Simulation summary

zinc germanium nitride in P21/c, no. 14, +1.5% biaxial strain in the (001) plane by PBEsol => volume 12.2 Å3/atom; vs measured: unstrained ZnGeN2 (Pna21): volume 11.40 Å³/atom (diffraction)
CdHgZn2S4 in P1, no. 1, Cm order with 46% unlike pairs by Stillinger-Weber (force field) => volume 22.2 Å3/atom
NiAs-type manganese selenide, -1% biaxial strain in the (0001) plane by PBEsol => volume 17.4 Å3/atom; vs measured: unstrained MnSe (P63mc): volume 24.70 Å³/atom (diffraction)
CrFe3O6 in R3 by PET-OMat-S (machine-learned potential) => volume 10.5 Å3/atom
α-ditungsten carbide in P-3m1, no. 164 by PBEsol => volume 12.3 Å3/atom
AgCuPdSn in Pmm2, no. 25 by r2SCAN => volume 16.3 Å3/atom
cubic barium fluoride, -0.8% uniaxial strain along [111] by PBE (remark: doubtful) => volume 20.2 Å3/atom; vs measured: unstrained BaF2 (Fm-3m): volume 19.86 Å³/atom (diffraction)
Ag5CuSn2 in Pmm2, no. 25, +1% uniaxial strain along [010] by PW91 => volume 18.9 Å3/atom
CuS in P63mc by PBEsol => volume 16.7 Å3/atom; vs measured: CuS (P63/mmc): volume 16.97 Å³/atom (diffraction)
Al2NP in R3m, no. 160, +1.5% biaxial strain in the (0001) plane by optB86b-vdW => volume 15.5 Å3/atom
GeSi3C3Sn in P3m1, at 1.5 GPa by r2SCAN+rVV10 => volume 13.8 Å3/atom
AuScZn2 in Fm-3m by PBE => volume 16.5 Å3/atom
Fe5CoPtNi in P4/mmm, no. 123, -1.6% uniaxial strain along [010] by MACE-MPA-0 (machine-learned potential) => volume 12.3 Å3/atom
SnGeSe4 in P21/c, no. 14 by LDA => volume 24.9 Å3/atom
Ga3AlSb3As in Amm2, no. 38, +2.4% biaxial strain in the (001) plane by LDA => volume 27.4 Å3/atom
CaSrSn2O6 in P4/mmm by rigid-ion Morse (force field) => volume 13.2 Å3/atom
KLaTi2O6 in P4/mmm, -2.4% biaxial strain in the (001) plane by PET-OMat-S (machine-learned potential) => volume 11.9 Å3/atom
Ga4Al3N4P3 in Cm, no. 8 by r2SCAN => volume 14.4 Å3/atom
HfTiIr2Si4 in Pm, at 1.5 GPa by MACE-MPA-0 (machine-learned potential) (remark: doubtful: it relaxed to a cell whose proportions differ from the given one's by over 8%) => volume 14.6 Å3/atom
Co4HfZrSi4 in Cmmm, no. 65, -3% uniaxial strain along [010] by MACE-MPA-0 (machine-learned potential) => volume 13.4 Å3/atom
MgZn4S5 in R3m, no. 160 by PBE => volume 20.7 Å3/atom
PtNiSi2 in Pmc21, no. 26, -2% biaxial strain in the (010) plane by LDA => volume 12.9 Å3/atom
SrCaTiO4 in I4mm by PBE => volume 13.3 Å3/atom
Cu3PS3 in R3c, no. 161 by PET-OMat-S (machine-learned potential) => volume 17.7 Å3/atom
2H-SiC in P63mc, started as wurtzite by PBE+D3 => volume 10.4 Å3/atom; vs measured: volume 10.34 Å³/atom (diffraction)
vanadium disulfide in P-3m1, no. 164 by r2SCAN+rVV10 => volume 17.1 Å3/atom
SnSi4C5 in P3m1, no. 156, +0.75% biaxial strain in the (0001) plane by GFN1-xTB (tight binding) => volume 11.8 Å3/atom
ZrTeO4 in Cmmm, no. 65 by PET-MAD-S 1.6+D3(BJ) (machine-learned potential) => volume 13.4 Å3/atom
rock-salt PbS in Fm-3m by PBE => volume 27.1 Å3/atom; vs measured: volume 26.15 Å³/atom (diffraction)
ilmenite zinc metastannate by PBEsol => volume 11.5 Å3/atom
CoNiGeSi in Pmmm, no. 47, at 9 GPa by PBEsol => volume 11.0 Å3/atom
WMoO6 in P21, no. 4, +0.8% biaxial strain in the (001) plane by WC => volume 13.8 Å3/atom